With MACE-MPA-0+D3(BJ) (machine-learned potential), we obtain for Ba<sub>3</sub>Y<sub>4</sub>O<sub>9</sub> (barium yttrium oxide) (R-3) a formation energy of -3.39 eV per atom.
Calculations on Ag2InAlTe2Se2 (P1) with DFT-PBEsol yield a formation energy of -0.36 eV per atom.
When YAu2 (I4/mmm) is measured, the formation enthalpy is -253.8 kJ/mol (high-temperature direct synthesis calorimetry). With DFT-HSE06, we obtain for YAu2 (I4/mmm) (remark: doubtful: it includes the strain energy of another functional's geometry) a formation energy of -0.90 eV per atom.
With rSCAN, we obtain for Sr<sub>3</sub>Y<sub>4</sub>O<sub>9</sub> (strontium yttrium oxide) (R3) (remark: doubtful: it includes the strain energy of another functional's geometry) a formation energy of -3.55 eV per atom.
With MACE-MPA-0 (machine-learned potential), we obtain for the Hf-Zr-Au-Al compound HfZr<sub>3</sub>Au<sub>4</sub>Al<sub>4</sub> (Imm2) a formation energy of -0.59 eV per atom.
Calculations on CuCdGaS<sub>3</sub> (copper cadmium gallium sulfide) (Cm) with SCAN (remark: doubtful: it includes the strain energy of another functional's geometry) yield a formation energy of -0.71 eV per atom.
Calculations on Sr<sub>4</sub>BiAs (strontium bismuth arsenide) (Cmcm) with DFT-PBEsol yield a formation energy of -0.82 eV per atom.
Experimentally, O2Pb (tetragonal, P42/mnm) has a formation enthalpy of -277 kJ/mol. With DFT (LDA), we obtain for fluorite-type O<sub>2</sub>Pb a formation energy of -1.09 eV per atom.
Calculations on BaSr<sub>2</sub>Y<sub>4</sub>O<sub>9</sub> (barium strontium yttrium oxide) (R3) with SevenNet-l3i5 (machine-learned potential) yield a formation energy of -3.19 eV per atom.
Calculations on the Ba-Zn-Au-Ga compound BaZnAuGa<sub>2</sub> (Imm2) with DFT-HSE06 yield a formation energy of -0.49 eV per atom.
Calculations on Au<sub>2</sub>CdSSe<sub>2</sub>SiTe (Cm) with DFT-r2SCAN yield a formation energy of -0.28 eV per atom.
With MACE-MPA-0 (machine-learned potential), we obtain for Hg<sub>2</sub>WMoN<sub>4</sub> (mercury tungsten molybdenum nitride) (P-6m2) (remark: doubtful: it relaxed to a cell whose proportions differ from the given one's by over 8%) a formation energy of 0.14 eV per atom.
With DFT-PBEsol, we obtain for AlPTeZn (R3m) a formation energy of -0.41 eV per atom.
Calculations on ordered NiGa<sub>0.5</sub>Al<sub>0.5</sub> (P6<sub>3</sub>/mmc) with WC yield a formation energy of -0.50 eV per atom.
Calculations on KLiMgTe<sub>2</sub> (potassium lithium magnesium telluride) (P3m1) with LAK yield a formation energy of -1.13 eV per atom.
With DFT-r2SCAN, we obtain for AgTl<sub>2</sub>AlF<sub>6</sub> (silver thallium aluminum fluoride) (Fm-3m) a formation energy of -2.60 eV per atom.
With DFT-r2SCAN, we obtain for GePtSe (Pca2<sub>1</sub>) a formation energy of -0.62 eV per atom.
Calculations on RbNa<sub>2</sub>CuS<sub>2</sub> (rubidium sodium copper sulfide) (I4/mmm) with DFT-r2SCAN yield a formation energy of -1.06 eV per atom.
Calculations on the Mg-Hf-Ir-Al compound MgHfIrAl (F-43m) with BLYP (remark: doubtful: it includes the strain energy of another functional's geometry) yield a formation energy of -0.68 eV per atom.
With DFT-PBEsol, we obtain for YHf<sub>2</sub>B<sub>6</sub> (yttrium hafnium boride) (P6/mmm) a formation energy of -0.92 eV per atom.
With DFT-r2SCAN, we obtain for the Sr-Li-Bi compound SrLiBi (P6<sub>3</sub>/mmc) a formation energy of -1.00 eV per atom.
Calculations on Sr<sub>2</sub>ScNbO<sub>6</sub> (strontium scandium niobium oxide) (Fm-3m) with DFT-r2SCAN yield a formation energy of -3.41 eV per atom.
Calculations on GeSSb<sub>2</sub>Te<sub>3</sub> (R3m) with DFT-r2SCAN (remark: doubtful: it includes the strain energy of another functional's geometry) yield a formation energy of -0.13 eV per atom.
With DFT-PBEsol, we obtain for B<sub>4</sub>InSb<sub>5</sub> (Imm2) a formation energy of 0.42 eV per atom.
Calculations on the Pd-Cu-In compound Pd<sub>2</sub>Cu<sub>3</sub>In<sub>3</sub> (P-62m) with SOGGA11 yield a formation energy of -0.20 eV per atom.
With SCAN+rVV10, we obtain for Ba<sub>2</sub>Nb<sub>2</sub>O<sub>7</sub> (barium niobium oxide) (C2/m) (remark: doubtful: it includes the strain energy of another functional's geometry) a formation energy of -3.17 eV per atom.
With rVV10, we obtain for BaCd<sub>3</sub>Se<sub>4</sub> (barium cadmium selenide) (P6<sub>3</sub>/mmc) (remark: doubtful: it includes the strain energy of another functional's geometry) a formation energy of -0.82 eV per atom.
With DFT-HSE06, we obtain for Br<sub>2</sub>Cl<sub>4</sub>Rb<sub>2</sub>Sn (I4/mmm) (remark: doubtful: it includes the strain energy of another functional's geometry) a formation energy of -1.52 eV per atom.
Calculations on ZnSnSe3 (R-3) with DFT (LDA) yield a formation energy of -0.37 eV per atom.
Calculations on TiNb5 (P-6m2) with PET-OMat-S (machine-learned potential) yield a formation energy of 0.18 eV per atom.
With DFT-r2SCAN, we obtain for BaSnTe<sub>2</sub> (barium tin telluride) (R-3m) a formation energy of -1.12 eV per atom.
Calculations on the La-Au-Cu compound LaAuCu<sub>4</sub> (F-43m) with DFT-r2SCAN yield a formation energy of -0.26 eV per atom.